Ti (Im-3m); DFT-PBEsol; density 4.806 g/cm³; mean distance to the nearest neighbour 2.780 Å; lattice constant a 3.210 Å; shortest distance from Ti to another atom 2.780 Å [measured: density = 4.35 g/cm³ (β (bcc)), a = 3.307 Å (β)]
Hf$_3$Ti$_3$AuAl$_2$ (Amm2); MACE-MPA-0 (machine-learned potential); shear modulus (Hill average) 40.75 GPa; Young's modulus (Hill average) 110.2 GPa
Ba$_2$TiSnO$_6$ (Pmm2), -0.8% uniaxial strain parallel to [001]; PET-OMAD-S (machine-learned potential); energy relative to the unstrained cell 0.459 meV/atom; uniaxial stress, positive in tension -1.376 GPa
ScCu$_2$GaO$_4$ (C2/m); MACE-MPA-0 (machine-learned potential); volume 12.3 Å³ per atom
Si7C (P-43m); DFT-PBEsol; density of states within about 0.2 eV of the Fermi level 0.061 states/eV per atom
K$_5$AgS$_3$ (P-62m); DFT-PBEsol (remark: without LO-TO splitting); highest zone-center phonon frequency 259 cm⁻¹
SnO$_2$ (P3$_1$21); DFT (LDA); energy relative to the P6222 structure -194.4 meV/atom
Cs$_4$BiTaF$_{12}$ (P-3m1), -3% uniaxial deformation along [1-100], cell otherwise fixed; DFT-PBE; energy relative to the unstrained cell 2.591 meV/atom; uniaxial stress, positive in tension -0.772 GPa
TiSi$_2$ (Fm-3m); DFT-PBE; density of states at the Fermi level 1.342 states/eV per atom; mean Fermi velocity 3.167 10⁵ m/s
SiGe$_{11}$ (P3m1); PBE+SOC (remark: doubtful: it includes the strain energy of another functional's geometry); formation energy 0.04 eV per atom
cubic NbN; DFT-r2SCAN; volume 11.0 Å³ per atom [measured: volume = 10.57 Å³/atom (diffraction)]
dreyerite (BiVO$_4$), ε$_{biax}$ = -1.2% in the (001) plane; MACE-MPA-0 (machine-learned potential); energy relative to the unstrained cell 2.363 meV/atom; mean in-plane stress, positive in tension -2.205 GPa